DFT results

According to r²SCAN, from the Fermi surface, Au2GeP2 (space group C2/m) has a mean plasma frequency of 3.01 eV.

At the r²SCAN, from the Fermi surface level, Nd2MgNi2 (space group P4/mbm) shows a mean plasma frequency of 3.23 eV.

At the r²SCAN, from the Fermi surface level, BaHg2Bi (space group Pnma) shows a mean plasma frequency of 2.70 eV.

According to r²SCAN, from the Fermi surface, Ca2ZnN (space group Cmcm) has a mean plasma frequency of 3.21 eV.

At the r²SCAN, from the Fermi surface level, L12 Cu3Al (space group Pm-3m) shows a mean plasma frequency of 9.27 eV.

According to r²SCAN, from the Fermi surface, VReBe4 (space group F-43m) has a mean plasma frequency of 1.92 eV.

At the r²SCAN, from the Fermi surface level, Ni3RhGa4 (space group R3) shows a mean plasma frequency of 4.05 eV.

According to r²SCAN+rVV10, from the Fermi surface, Cs2HgInBr6 (space group Fm-3m) has a mean plasma frequency of 2.63 eV.

According to r²SCAN+rVV10, from the Fermi surface, TlSn2Se3 (space group P-3m1) has a mean plasma frequency of 3.66 eV.

At the r²SCAN, from the Fermi surface level, Nb3Mo3SnGe (space group R3) shows a mean plasma frequency of 2.93 eV.

At the r²SCAN, from the Fermi surface level, Mg2Pd3Au (space group Cmmm) shows a mean plasma frequency of 5.98 eV.

At the r²SCAN, from the Fermi surface level, CsTlPb (space group Cm) shows a mean plasma frequency of 2.90 eV.

According to r²SCAN, from the Fermi surface, Ti2Si (space group I4/mcm) has a mean plasma frequency of 3.07 eV.

According to r²SCAN, from the Fermi surface, Ti3Ru4Si (space group Im-3m) has a mean plasma frequency of 3.10 eV.

At the r²SCAN+rVV10, from the Fermi surface level, Cs2BiHgBr6 (space group Fm-3m) shows a mean plasma frequency of 2.49 eV.

At the r²SCAN, from the Fermi surface level, HoMn2Ge2 (space group I4/mmm) shows a mean plasma frequency of 1.74 eV.

At the r²SCAN+rVV10, from the Fermi surface level, GeAsTe2 (space group P4/mmm) shows a mean plasma frequency of 7.87 eV.

At the r²SCAN+rVV10, from the Fermi surface level, In2BiTe (space group R-3m) shows a mean plasma frequency of 5.86 eV.

According to r²SCAN, from the Fermi surface, ZrGeSi (space group Cmcm) has a mean plasma frequency of 3.30 eV.

According to r²SCAN, from the Fermi surface, Fe2Al3Si (space group Fd-3m) has a mean plasma frequency of 1.05 eV.

According to r²SCAN, from the Fermi surface, Ti2GaN (space group P6_3/mmc) has a mean plasma frequency of 3.82 eV.

At the r²SCAN+rVV10, from the Fermi surface level, HfSiAs (space group P4/nmm) shows a mean plasma frequency of 5.28 eV.

According to r²SCAN, from the Fermi surface, LaNiGe2 (space group Cmcm) has a mean plasma frequency of 4.18 eV.

In experiments on NiSi (Pnma), the plasma energy is 3.8 eV (Drude fit to optical constants). According to r²SCAN, from the Fermi surface, MnP-type NiSi (space group Pnma) has a mean plasma frequency of 5.41 eV.